Calculated properties

wurtzite-kesterite Ag2ZnSiS4, at 3 GPa
functional: HSE06
calculated VBM–CBM gap: 3.11 eV
lab value: Ag2ZnSiS4 (Pc) at ambient pressure: optical gap = 3.28 eV

GaB5P6 in P3m1, +3% biaxial strain in the (10-10) plane, other dimensions held
functional: r2SCAN
calculated VBM–CBM gap: 0.00 eV

Ti2Nb2WRu3 in P4/mmm, #123
functional: HSE06
calculated VBM–CBM gap: 0.00 eV

KHf2PbSe6 in C2/c, #15
functional: HSE06
calculated VBM–CBM gap: 0.00 eV

Zr4NiGaN2 in P-6m2, #187, -0.75% biaxial strain in the (0001) plane
functional: PBEsol
calculated VBM–CBM gap: 0.00 eV

Co4Ag in R-3m, #166
functional: HSE06
calculated VBM–CBM gap: 0.00 eV

CdHg3MgSe5 in Imm2, #44, at 3 GPa
functional: r2SCAN
calculated VBM–CBM gap: 0.38 eV

Ti2Cu3Ag3 in Pmm2, #25, +2.4% biaxial strain in the (001) plane, other dimensions held
functional: LDA
calculated VBM–CBM gap: 0.00 eV

Fe4TiSi3 in P4/mmm, #123, +2% biaxial strain in the (001) plane, other dimensions held
functional: PBEsol
calculated VBM–CBM gap: 0.00 eV

As4Te3S3 in Cm, -1.2% biaxial strain in the (001) plane
functional: r2SCAN+D3(BJ)
calculated VBM–CBM gap: 0.86 eV

Pb3CdTe4 in P-43m, #215
functional: r2SCAN
calculated VBM–CBM gap: 0.40 eV

C2Cl16Si6 in P-1, #2, at 3 GPa
functional: HSE06+D3
calculated VBM–CBM gap: 5.80 eV

C2N2Te3 in Pnma, #62, +3.6% biaxial strain in the (100) plane, other dimensions held
functional: HSEsol
calculated VBM–CBM gap: 2.34 eV

CuAg2N in C2/m, #12, on the lattice of CuAg2O
functional: PBEsol+DMFT
calculated VBM–CBM gap: 0.00 eV

Si2H7NS in Cc, #9
functional: HSE06
calculated VBM–CBM gap: 4.00 eV

CrGaBr2F in P4/mmm, #123, spins ferromagnetic
functional: WC
calculated VBM–CBM gap: 0.00 eV

Rb2SnCl4 in C2/m
functional: r2SCAN
calculated VBM–CBM gap: 2.88 eV

InBi4Se7 in P-3m1, #164, -2% biaxial strain in the (0001) plane
functional: HSE06+D3(BJ)
calculated VBM–CBM gap: 0.00 eV

NaNbWO6 in P-421m, #113
functional: GW (G0W0@r2SCAN)
calculated VBM–CBM gap: 3.93 eV

HfTa4C3N in Cm, #8, +0.5% uniaxial strain along [100]
functional: PBEsol
calculated VBM–CBM gap: 0.00 eV

ScGaN2 in P3m1, #156, at 3 GPa
functional: HSE06
calculated VBM–CBM gap: 3.44 eV

MoO3 in P6/mmm
functional: PBEsol
calculated VBM–CBM gap: 0.00 eV
lab value: MoO3 (orthorhombic alpha-MoO3, Pnma): band gap = 3.2 eV

ScCo2 in Fd-3m, #227
functional: HISS
calculated VBM–CBM gap: 0.00 eV
lab value: band gap = 0 eV (MgCu2 type, a metal, no gap)

CdMgSSe in Pmm2, #25
functional: HSE06
calculated VBM–CBM gap: 2.51 eV